Task: estimate the DFT (PBEsol) result for Mg2CdBeS4 (Cm) (remark: without LO-TO splitting).
Answer: top optical phonon 503 cm-1

Q: What does PET-OMat-S (machine-learned potential) give for TiMoN2 (Cc) (remark: without LO-TO splitting)?
A: The top optical phonon is 613 cm-1.

Task: estimate the DFT (PBE) result for Ba2SrO3 (P-3m1) (at 2 GPa) (remark: without LO-TO splitting).
Answer: top optical phonon 404 cm-1

Task: estimate the MACE-MPA-0 (machine-learned potential) result for LiPO2 (R-3m) (remark: without LO-TO splitting).
Answer: top optical phonon 496 cm-1

Q: What does SevenNet-l3i5 (machine-learned potential) give for D022 MoAl3 (remark: without LO-TO splitting)?
A: The top optical phonon is 328 cm-1.

Task: estimate the PET-MAD-S 1.6 (machine-learned potential) result for GeSi3 (P3m1) (remark: without LO-TO splitting).
Answer: top optical phonon 491 cm-1
Experiment gives Si0.75Ge0.25 (diamond-type random alloy, Fd-3m) a highest zone-centre phonon of 502 cm⁻¹ (film, 300 K, Raman scattering).

Task: estimate the DFT (PBE) result for rock-salt InN (Fm-3m) (at 6 GPa) (remark: without LO-TO splitting).
Answer: top optical phonon 279 cm-1
In experiments on InN (F-43m), the highest zone-centre phonon is 457 cm⁻¹ (film, Raman scattering).

Q: What does DFT (PBE) give for trigonal MnFe2 (P-3m1, No. 164) (biaxial ε∥ = -1.5%, (0001) plane) (remark: without LO-TO splitting)?
A: The top optical phonon is 285 cm-1.

Q: What does DFT (PBE) give for trigonal LaAgOS (P3m1, No. 156) (remark: without LO-TO splitting)?
A: The top optical phonon is 265 cm-1.

Task: estimate the MACE-MPA-0+D3(BJ) (machine-learned potential) result for rhombohedral CuNbO3 (R-3, No. 148) (remark: without LO-TO splitting).
Answer: top optical phonon 675 cm-1

Q: What does PET-OMat-S (machine-learned potential) give for CoSi2 (P4/mmm) (remark: without LO-TO splitting)?
A: The top optical phonon is 503 cm-1.

Task: estimate the PET-MAD-S 1.6 (machine-learned potential) result for tetragonal K2BrI (P4/mmm, No. 123) (remark: without LO-TO splitting).
Answer: top optical phonon 140 cm-1

Task: estimate the SevenNet-0 (machine-learned potential) result for hexagonal HfSe (P-6m2, No. 187) (constrained to the HfS lattice) (remark: without LO-TO splitting).
Answer: top optical phonon 238 cm-1

Task: estimate the rSCAN result for trigonal Ge3Si (P3m1, No. 156) (-1.5% strain applied along the [0001] axis) (remark: without LO-TO splitting).
Answer: top optical phonon 410 cm-1

Q: What does EAM (force field) give for L10 NiFe (P4/mmm) (at 3 GPa) (remark: without LO-TO splitting)?
A: The top optical phonon is 528 cm-1.

Q: What does DFT (PBE) give for a freestanding sheet of CaCdCl4 (uniaxially strained in-plane by +1.5%, normal to a shortest lattice vector) (remark: without LO-TO splitting)?
A: The top optical phonon is 267 cm-1.

Q: What does PET-MAD-S 1.6 (machine-learned potential) give for tetragonal Ti2CO2 (I-4m2, No. 119) (remark: without LO-TO splitting)?
A: The top optical phonon is 757 cm-1.

Q: What does PET-OMat-S (machine-learned potential) give for tetragonal Cd3Zn3As4 (P-42m, No. 111) (remark: without LO-TO splitting)?
A: The top optical phonon is 171 cm-1.

Task: estimate the PET-OMat-S (machine-learned potential) result for cubic BP (biaxial ε∥ = +1.5%, (001) plane) (remark: without LO-TO splitting).
Answer: top optical phonon 783 cm-1
In experiments on unstrained BP (zinc blende, F-43m), the highest zone-centre phonon is 794 cm⁻¹ (300 K, Raman scattering).

Task: estimate the PET-OMAD-S (machine-learned potential) result for Sn3SeTe2 (P-3m1) (+2.4% biaxial strain in the (0001) plane) (remark: without LO-TO splitting).
Answer: top optical phonon 132 cm-1

Q: What does r2SCAN meta-GGA give for HfZrC2 (P4/mmm) (remark: without LO-TO splitting)?
A: The top optical phonon is 569 cm-1.

Q: What does DFT-LDA give for rutile-type CoF2 (biaxial ε∥ = +0.8%, (001) plane) (remark: without LO-TO splitting)?
A: The top optical phonon is 480 cm-1.

Task: estimate the PET-OMat-S (machine-learned potential) result for hexagonal Ag3Cu2In (P-6m2, No. 187) (remark: without LO-TO splitting).
Answer: top optical phonon 193 cm-1

Task: estimate the DFT (PBE) result for tetragonal Li6ZnO4 (P42/nmc, No. 137) (biaxial ε∥ = +1%, (001) plane) (remark: without LO-TO splitting).
Answer: top optical phonon 664 cm-1